DFT-HSE06 predicts that α-V2O5 (Pmmn) has a theoretical smallest direct gap of 3.746 eV. Experimentally, it has a smallest direct gap of 2.3 eV (powder, diffuse reflectance).

HSE12s gives zinc-blende BeS (F-43m) a theoretical smallest direct gap of 6.902 eV.

DFT-HSE06 gives Li2InAlSeS3 (P1, #1) (+0.8% biaxial strain in the (001) plane) a theoretical smallest direct gap of 3.756 eV, an energy relative to the unstrained cell of 0.369 meV/atom and a mean in-plane stress, positive in tension of 0.332 GPa.

DFT-PBEsol predicts that In2Al2P3Sb (R3m, #160) has a hole mass (harmonic mean over directions) of 0.217 m_e, a shear modulus (Hill average) of 33.30 GPa, a Young's modulus (Hill average) of 85.59 GPa, an elastic constant C11 of 117.1 GPa and an elastic constant C12 of 43.61 GPa.

DFT (LDA) predicts that Cd2STe (I-42d, #122) has a theoretical smallest direct gap of 0.765 eV.

DFT-HSE06 gives KGaGeSe2S2 (C2, #5) a hole mass (harmonic mean over directions) of 1.776 m_e, a shear modulus (Hill average) of 12.23 GPa, a Young's modulus (Hill average) of 30.91 GPa, a highest zone-centre vibration of the computed cell of 388.2 cm⁻¹, an energy of mixing from KGaGeS4 and KGaGeSe4 in the I-4 structure of 3.157 meV/atom and a Poisson's ratio (Hill average) of 0.264.

r2SCANh gives B4PAs2Sb (R3m, #160) a theoretical band gap of 1.17 eV.

DFT-r2SCAN predicts that RbLiWO4 (I-4, #82) has a mean electron mass of 0.68 electron masses.

r2SCAN+SOC predicts that Ga4N2PAs (R3m, #160) has a volume of 16.2 Å³ per atom.

DFT-PBEsol predicts that NbWSiC3 (P3m1) has a density of states within about 0.2 eV of the Fermi level of 0.437 states/eV per atom, a shear modulus (Hill average) of 81.12 GPa, a Young's modulus (Hill average) of 217.4 GPa, an elastic constant C11 of 371.5 GPa, an elastic constant C12 of 132.6 GPa and an elastic constant C13 of 150.8 GPa.

DFT-PBEsol predicts that Na2HgSiSe4 (I-42m, #121) has a hole mass (harmonic mean over directions) of 0.814 m_e, a shear modulus (Hill average) of 12.07 GPa, a Young's modulus (Hill average) of 31.81 GPa, an elastic constant C11 of 38.84 GPa and an elastic constant C12 of 25.63 GPa.

DFT-PBEsol predicts that ZrSe (P4/nmm, #129) (on the lattice of ZrS) has a density of states within about 0.2 eV of the Fermi level of 0.648 states/eV per atom and a mean Fermi velocity of 4.519 10⁵ m/s.